Q: What does PBEsol give for a two-dimensional crystal of TaSe$_2$?
A: The N(E) within ~0.2 eV of E$_F$ is 0.790 states/eV per atom and the average in-plane Young's modulus of the sheet is 91.21 N/m.

Task: estimate the PW91 result for PbBe2Ge2 (P4/nmm) (remark: doubtful: the k-mesh, or the interpolation on it, may be too coarse).
Answer: N(E) within ~0.2 eV of E$_F$ 0.194 states/eV per atom

Task: estimate the LDA result for InGa$_2$ScN$_4$ (P$\bar{4}$2m).
Answer: volume per atom 13 Å³/atom

Task: estimate the PBE+D3(BJ) result for β-InSe (at 1.5 GPa).
Answer: calculated minimum direct energy gap 0.492 eV
In the lab, InSe (P63/mmc) shows a band gap of 1.34 eV (as the energy of the lowest free exciton, at 17 K, by optical absorption, on a single crystal).